Calculated properties

Within r²SCAN, LaPdGa2Si [Imm2] (remark: metallic, and in good metals electrons carry most of the heat) is found to have an electronic thermal conductivity at room temperature from the Wiedemann–Franz law (PBEsol) of 25 W/m-K, a bulk modulus divided by modulus of rigidity of 2.15, a compressional wave velocity of 4.78 km/s, a shear wave velocity of 2.56 km/s, a mean acoustic wave velocity of 2.86 km/s, a Debye temperature (ΘD) of 319 K and a κ_min of 0.77 W/m-K.
tetragonal Ta₂YGe₂ [#139] was studied in r²SCAN (remark: metallic, and in good metals electrons carry most of the heat), where its carrier thermal conductivity at room temperature according to the Wiedemann–Franz law equals 57 W/m-K, its bulk modulus divided by modulus of rigidity equals 2.57, its compressional wave velocity equals 4.56 km/s, its shear wave velocity equals 2.31 km/s, its mean acoustic wave velocity equals 2.59 km/s, its Debye temperature (ΘD) equals 287 K and its κ_min equals 0.71 W/m-K.
ε-InAu₃ was studied in r²SCAN (remark: metallic, and in good metals electrons carry most of the heat), where its electronic thermal conductivity at room temperature from the Wiedemann–Franz law (PBEsol) equals 80 W/m-K, its bulk modulus divided by modulus of rigidity equals 6.78, its compressional wave velocity equals 3.07 km/s, its shear wave velocity equals 1.08 km/s, its mean acoustic wave velocity equals 1.22 km/s, its Debye temperature (ΘD) equals 138 K and its κ_min equals 0.42 W/m-K.
Within r²SCAN, YSc4Pd5 [P4/mmm] (remark: metallic, and in good metals electrons carry most of the heat) is found to have a carrier thermal conductivity at room temperature according to the Wiedemann–Franz law of 53 W/m-K, a bulk modulus divided by modulus of rigidity of 2.85, a compressional wave velocity of 4.87 km/s, a shear wave velocity of 2.38 km/s, a mean acoustic wave velocity of 2.67 km/s, a Debye temperature (ΘD) of 301 K and a κ_min of 0.76 W/m-K.
Within r²SCAN, cubic InAg₄Sr [#216] (remark: metallic, and in good metals electrons carry most of the heat) is found to have a carrier thermal conductivity at room temperature according to the Wiedemann–Franz law of 34 W/m-K, a bulk modulus divided by modulus of rigidity of 2.85, a compressional wave velocity of 3.50 km/s, a shear wave velocity of 1.71 km/s, a mean acoustic wave velocity of 1.92 km/s, a Debye temperature (ΘD) of 206 K and a κ_min of 0.50 W/m-K.
cubic CuNi₄Ta [#216] was studied in r²SCAN (remark: metallic, and in good metals electrons carry most of the heat), where its carrier thermal conductivity at room temperature according to the Wiedemann–Franz law equals 23 W/m-K, its bulk modulus divided by modulus of rigidity equals 2.16, its compressional wave velocity equals 5.78 km/s, its shear wave velocity equals 3.09 km/s, its mean acoustic wave velocity equals 3.45 km/s, its Debye temperature (ΘD) equals 452 K and its κ_min equals 1.3 W/m-K.
Measurements on Rh (Fm-3m) find a longitudinal speed of sound of 6190 m/s (fcc, 293 K), a transverse speed of sound of 3.64 km/s (polycrystal) and a Debye temperature of 500 K (calorimetric, low-temperature heat capacity). Rh [Fm-3m] was studied in r²SCAN (remark: metallic, and in good metals electrons carry most of the heat), where its carrier thermal conductivity at room temperature according to the Wiedemann–Franz law equals 160 W/m-K, its bulk modulus divided by modulus of rigidity equals 1.75, its compressional wave velocity equals 6.34 km/s, its shear wave velocity equals 3.61 km/s, its mean acoustic wave velocity equals 4.01 km/s, its Debye temperature (ΘD) equals 499 K and its κ_min equals 1.3 W/m-K.
orthorhombic Ga₃RuScY₂Ge₂ [#38] was studied in r²SCAN (remark: metallic, and in good metals electrons carry most of the heat), where its carrier thermal conductivity at room temperature according to the Wiedemann–Franz law equals 10 W/m-K, its bulk modulus divided by modulus of rigidity equals 1.54, its compressional wave velocity equals 5.25 km/s, its shear wave velocity equals 3.10 km/s, its mean acoustic wave velocity equals 3.44 km/s, its Debye temperature (ΘD) equals 384 K and its κ_min equals 0.90 W/m-K.